Simulation summary

Task: estimate the PBE result for Fe7Al [Im-3m].
Answer: theoretical density 7.37 g/cc, energy above the convex hull of competing phases 15 meV per atom, cohesive energy per atom 4.81 eV/atom and D(EF) 0.94 per eV per atom

Task: estimate the r2SCAN result for orthorhombic Cs₂InPaO₅ [Imma].
Answer: theoretical density 6.71 g/cc, energy above the convex hull of competing phases 76 meV per atom and cohesive energy per atom 5.21 eV/atom

Q: What does r2SCAN+rVV10 give for trigonal CuScHfS₄ [P3m1]?
A: The theoretical density is 4.99 g/cc, the energy above the convex hull of competing phases is 76 meV per atom and the cohesive energy per atom is 5.49 eV/atom.

Task: estimate the PBE result for K2SnAs2S6 [P-3].
Answer: mean atomic volume 26.8 Å^3/atom
When it is measured, the volume is 25.59 Å³/atom (293 K, diffraction).

Task: estimate the r2SCAN+rVV10 result for triclinic CsAg₂AuTe₂ [P1̄].
Answer: magnetization M 0.00 μ_B/atom

Task: estimate the r2SCAN+U result for monoclinic CsFe(SeO₄)₂ [C2/m].
Answer: formation energy from the elements -1.21 eV/atom

Task: estimate the r2SCAN result for monoclinic NaRuB₂O₆ [P2₁].
Answer: lowest energy among non-FM spin configurations, referenced to FM -248 meV per magnetic atom

Task: estimate the r2SCAN+D4 result for Ag3BiS3 [R-3].
Answer: magnetization M 0.00 μ_B/atom

Task: estimate the r2SCAN result for tetragonal K₂Co₂Sb₂Cl [I4/mmm].
Answer: formation energy from the elements -0.67 eV/atom

Q: What does r2SCANh give for NiTa3S6 [P63/mcm]?
A: The theoretical density is 7.59 g/cc.

Q: What does PBE give for RhPtIn [Pnma]?
A: The formation energy from the elements is -0.30 eV/atom.

Q: What does r2SCAN+U give for orthorhombic PbMn₂O₄ [Ama2]?
A: The mean atomic volume is 12.6 Å^3/atom.

Task: estimate the r2SCAN result for Ta3Ir13P2 [P4/mmm].
Answer: theoretical density 19.51 g/cc, energy above the convex hull of competing phases -1 meV per atom, cohesive energy per atom 7.51 eV/atom and D(EF) 0.43 per eV per atom

Q: What does DD-r2SCANH with spin-orbit coupling give for tetragonal NeSrTa₂O₆ [P4/mmm]?
A: The lowest direct band-to-band transition energy minus band gap in DD-r2SCANH is 0.52 eV.

Task: estimate the r2SCAN+rVV10 result for orthorhombic UVO₅ [Pma2].
Answer: theoretical density 6.70 g/cc, energy above the convex hull of competing phases -22 meV per atom and cohesive energy per atom 6.64 eV/atom
When UVO5 (Pbcm) is measured, the density is 6.71 g/cm³ (single crystal, X-ray diffraction).

Task: estimate the r2SCAN+rVV10 result for triclinic NaH₂BCO₅ [P1̄].
Answer: theoretical density 2.37 g/cc, energy above the convex hull of competing phases 47 meV per atom and cohesive energy per atom 5.15 eV/atom

Q: What does r2SCAN give for orthorhombic NbRe₂B [Cmcm]?
A: The formation energy from the elements is -0.44 eV/atom.

Q: What does HSE06 give for tetragonal magnesium nitride chloride (Mg₂NCl) [I4̄2d]?
A: The computed direct band gap is 3.39 eV and the theoretical density is 2.30 g/cc.

Q: What does HSE06 give for orthorhombic CuVS₃ [Pnma]?
A: The computed direct band gap is 0.83 eV.

Q: What does r2SCAN+rVV10 give for monoclinic LiTaOCl₄ [C2/m]?
A: The formation energy from the elements is -2.07 eV/atom.

Q: What does r2SCAN give for tetragonal La₃FeN₅ [I4/mcm]?
A: The mean atomic volume is 14.7 Å^3/atom.

Q: What does HSEsol give for Cs2AgCuBr6 [Cmmm]?
A: The mean atomic volume is 30.6 Å^3/atom.

Q: What does HSE06 give for orthorhombic Sr₂Ni₂O₃F₂ [Fmmm]?
A: The computed direct band gap is 1.58 eV.

Task: estimate the r2SCAN+rVV10 result for trigonal CsAg₃O₂ [P3̄m1].
Answer: magnetization M 0.00 μ_B/atom

Task: estimate the r2SCAN+rVV10 result for CsP2ON3 [Imma].
Answer: compression modulus 102 GPa

Q: What does r2SCAN give for orthorhombic LiOsB [Fdd2]?
A: The compression modulus is 158 GPa.

Q: What does r2SCAN give for tetragonal V₅Se₄ [I4/m] (ISPIN = 1)?
A: The mean atomic volume is 15.9 Å^3/atom.

Q: What does r2SCAN+U give for monoclinic KV₂O₃ [Cm]?
A: The maximum on-site magnetic moment is 1.83 Bohr magnetons, the saturation magnetisation μ_0M_s is 0.00 T and the lowest energy among non-FM spin configurations, referenced to FM is -99.4 meV per magnetic atom.

Q: What does r2SCAN+U+rVV10 give for monoclinic YMn₃O₆ [C2/m]?
A: The mean atomic volume is 12.5 Å^3/atom.

Q: What does r2SCAN+rVV10 give for trigonal Na₃Al₇P₈ [P3̄m1]?
A: The magnetization M is 0.00 μ_B/atom.

Q: What does r2SCAN give for triclinic V₅O₄(PO₄)₂ [P1]?
A: The theoretical density is 4.33 g/cc, the energy above the convex hull of competing phases is 27 meV per atom and the cohesive energy per atom is 5.93 eV/atom.

Task: estimate the r2SCAN+rVV10 result for tetragonal CuPaO₄ [P4/nmm].
Answer: formation energy from the elements -2.37 eV/atom